Li3EuBi2 (space group P-3m1, No. 164) was studied in r2SCAN meta-GGA, where its cell volume per atom equals 24.2 Å³/atom.
Within r2SCAN meta-GGA, UReB4 (space group Pbam, No. 55) is found to have a cell volume per atom of 10.3 Å³/atom.
Within r²SCAN+rVV10, CsTcCl3 (space group P63/mmc, No. 194) is found to have a cell volume per atom of 25.2 Å³/atom.
Ni6Ge2P (space group P-62m, No. 189) was studied in DFT (PBEsol), where its cell volume per atom equals 11.3 Å³/atom.
Within r²SCAN+rVV10, AgP3Se6 (space group R3) is found to have a cell volume per atom of 23.7 Å³/atom.
MnHPO3 (space group R-3, No. 148) was studied in r²SCAN+U, where its cell volume per atom equals 12.0 Å³/atom. As measured, MnHPO3 (P21/c) has a volume of 11.80 Å³/atom (diffraction).
Within r2SCAN meta-GGA, MgZrN2 (space group I-42d, No. 122) is found to have a cell volume per atom of 14.3 Å³/atom.
Within r²SCAN+rVV10, YOs4P12 (space group Im-3) is found to have a cell volume per atom of 15.4 Å³/atom.
Fe2IrSi (space group P-43m, No. 215) was studied in r2SCAN meta-GGA, where its cell volume per atom equals 12.1 Å³/atom.
Within DFT (PBE), BiVO4 (space group Amm2, No. 38) is found to have a cell volume per atom of 25.1 Å³/atom. When BiVO4 (Pbcn) is measured, the volume is 13.44 Å³/atom (diffraction).
Within r²SCAN+U, KFe2Cr2O7 (space group P312, No. 149) is found to have a cell volume per atom of 12.8 Å³/atom.
SiP2O7 (space group P63/mmc, No. 194) was studied in DFT (PBE), where its cell volume per atom equals 13.1 Å³/atom. When SiP2O7 (P21/c) is measured, the volume is 10.88 Å³/atom (diffraction).
Ba2ZnAs2 (space group Ibam) was studied in r²SCAN+rVV10, where its cell volume per atom equals 30.2 Å³/atom. In the lab, it shows a volume of 30.14 Å³/atom (200 K, diffraction).
Within r2SCAN meta-GGA, Na2FeO3 (space group C2, No. 5) is found to have a cell volume per atom of 10.6 Å³/atom.
Cd3V2O8 (space group C2/m, No. 12) was studied in r2SCAN meta-GGA, where its cell volume per atom equals 12.8 Å³/atom.
fcc Hg (space group Fm-3m) was studied in r2SCAN meta-GGA, where its cell volume per atom equals 27.5 Å³/atom. As measured, Hg (P21/c) has a volume of 45.13 Å³/atom (diffraction).
Li2CoBr2Cl2 (space group Imma) was studied in r²SCAN+rVV10, where its cell volume per atom equals 21.0 Å³/atom.
BiSBr (space group Pnma, No. 62) was studied in DFT (PBE), where its cell volume per atom equals 32.0 Å³/atom.
Within r2SCAN meta-GGA, KFeAs2 (space group P21/m, No. 11) is found to have a cell volume per atom of 24.3 Å³/atom.
Sr2Ru3O10 (space group C2/m, No. 12) was studied in r2SCAN meta-GGA, where its cell volume per atom equals 12.9 Å³/atom.
Within DFT (PBE), Sr5I2O12 (space group P1, No. 1) (no spin) is found to have a cell volume per atom of 15.9 Å³/atom.
Within DFT (PBE), matlockite-type PbBrF is found to have a cell volume per atom of 24.6 Å³/atom. Experiment gives it a volume of 22.10 Å³/atom (diffraction).
AgFeS2 (space group P-4m2, No. 115) was studied in r2SCAN meta-GGA, where its cell volume per atom equals 20.8 Å³/atom. In experiments on AgFeS2 (I-42d), the volume is 20.62 Å³/atom (diffraction).
NaHgF4 (space group I-4m2, No. 119) was studied in HSE06 hybrid DFT, where its cell volume per atom equals 16.7 Å³/atom.
Sb2O2(SO4) (space group P21212) was studied in DFT (PBE), where its cell volume per atom equals 17.4 Å³/atom.
K2Ag (space group P6/mmm) was studied in DFT (PBE), where its cell volume per atom equals 40.0 Å³/atom.
MnSbF8 (space group C2/c, No. 15) was studied in r²SCAN+U+rVV10, where its cell volume per atom equals 12.8 Å³/atom.
Within r2SCAN meta-GGA, antiperovskite Co3ZnN is found to have a cell volume per atom of 10.3 Å³/atom.
Within r²SCAN+rVV10, AlMoCl6 (space group C2/m, No. 12) is found to have a cell volume per atom of 22.5 Å³/atom.
Within HSE06 hybrid DFT, CsLiMn2Sb2 (space group I4mm, No. 107) is found to have a cell volume per atom of 29.9 Å³/atom.
ZrV2C2 (space group P21212) was studied in DFT (PBE), where its cell volume per atom equals 12.0 Å³/atom.
Within r2SCAN meta-GGA, Sr2FeInO5 (space group Ima2, No. 46) is found to have a cell volume per atom of 14.7 Å³/atom.